First-principles data

compound & symmetry & system & observed & method & remark & static dielectric constant \\
\hline
rhombohedral perovskite NbKO$_{3}$ & - & under biaxial strain of +2% in the (10$\bar{1}$0) plane, other dimensions fixed & unstrained NbKO3 (perovskite, Amm2): static permittivity = 700 (298 K) & DFT-PBEsol & - & 29 \\
GeSi3O8 & Cmmm & on the lattice of SnSi3O8 & - & DFT-PBEsol & - & 16 \\
K5AgO2Te & P4/mmm & - & - & DFT-PBEsol & - & 7 \\
Li$_{3}$GaN$_{2}$ (lithium gallium nitride) & Ia$\bar{3}$, cubic & under biaxial strain of -3% in the (110) plane, other dimensions fixed & - & DFT-PBEsol & - & 10 \\
RbGaHf$_{2}$O$_{6}$ (rubidium gallium hafnium oxide) & P4/mmm, tetragonal & - & - & DFT-PBEsol & - & 24 \\
Li$_{2}$SiSeO$_{6}$ & R3, rhombohedral & - & - & DFT-PBEsol & - & 10 \\
Ge$_{2}$N$_{2}$O & Cmc2$_{1}$, orthorhombic & - & - & DFT-PBEsol & - & 8 \\
BeMg2Te2Se & Cm & - & - & DFT-PBEsol & - & 9 \\
CuLaOS & P4/nmm, tetragonal & lattice parameters set to LaCuOSe values & - & DFT-PBEsol & - & 31 \\
ordered In$_{0.4}$Al$_{0.6}$P$_{0.2}$As$_{0.8}$ & Imm2, orthorhombic & under biaxial strain of +2% in the (001) plane & - & DFT-PBEsol & doubtful & 14 \\
InAl3P4 & Amm2 & -2% biaxial strain in the (100) plane & - & DFT-PBEsol & doubtful & 11 \\
ScPS$_{2}$Se$_{2}$ & P1, triclinic & - & - & DFT-PBEsol & doubtful & 15 \\
Ba2Cu2Cd2O5 & C2/m & - & - & DFT-PBEsol & doubtful & 25 \\
Rb$_{2}$Sn$_{2}$O$_{3}$ (rubidium tin oxide) & R$\bar{3}$m, rhombohedral & [1$\bar{1}$00], [0001] shear strain component = +3.6% & - & DFT-PBEsol & doubtful & 11 \\
C$_{12}$H$_{4}$F$_{4}$Cl$_{2}$Se$_{2}$ & P$\bar{1}$, triclinic & - & - & r2SCAN+D3(BJ)-ATM & - & 3 \\
Sc$_{2}$GeO$_{5}$ & C2/c, monoclinic & -2% uniaxial deformation along [010] & - & DFT-PBEsol & - & 12 \\
MgLiAsO$_{4}$ & I$\bar{4}$, tetragonal & - & - & DFT-PBEsol & - & 5 \\
Ag2B2S2TeSe & C2 & - & - & DFT-PBEsol & - & 13 \\
Al$_{2}$SSe$_{2}$ & I4$_{1}$md, tetragonal & - & - & DFT-PBEsol & - & 7 \\
Sc3In2N5 & Immm & +1.5% biaxial strain in the (100) plane & - & DFT-PBEsol & doubtful & 55 \\
SnHfSi$_{2}$O$_{8}$ & I$\bar{4}$m2, tetragonal & - & - & DFT-PBEsol & - & 12 \\
ScSeS & P-1 & - & - & DFT-r2SCAN & - & 20 \\
KNaNb2O6 & Cm & - & K0.5Na0.5NbO3 (alloy, Amm2): static permittivity = 420 (ceramic, hot-pressed) & DFT-PBEsol & - & 268 \\
ordered Ga$_{0.2}$Al$_{0.8}$P$_{0.8}$As$_{0.2}$ & I$\bar{4}$, tetragonal & - & - & DFT-PBEsol & - & 11 \\
C10H10Br4N2Pt & C2/m & - & - & r2SCAN+D3(BJ) & doubtful & 6 \\
Sr$_{2}$SI$_{2}$ & R$\bar{3}$m, rhombohedral & - & - & PBEsol+D3(BJ) & - & 8 \\
Cs$_{2}$PdO$_{2}$ (cesium palladium oxide) & Immm, orthorhombic & - & - & DFT-PBEsol & doubtful & 13 \\
alpha-Li$_{3}$N & - & under biaxial strain of +2% in the (0001) plane & unstrained Li3N (P6/mmm): static permittivity = 6 (along c, infrared reflectivity) & DFT-PBEsol & doubtful & 12 \\
rock-salt MgS & Fm$\bar{3}$m, cubic & - & static permittivity = 11 (rock salt) & DFT-PBEsol & - & 15 \\
Li$_{6}$UO$_{6}$ (lithium uranium oxide) & R$\bar{3}$m, rhombohedral & uniaxial ε_[1$\bar{1}$00] = +3%, ε$_{⊥}$ = 0 & - & DFT-r2SCAN & - & 7 \\
KMgIrCl$_{6}$ (potassium magnesium iridium chloride) & P312, trigonal & - & - & DFT-PBEsol & - & 5 \\
MgAs$_{2}$O$_{6}$ & P$\bar{3}$1m, trigonal & - & - & DFT-PBEsol & - & 10 \\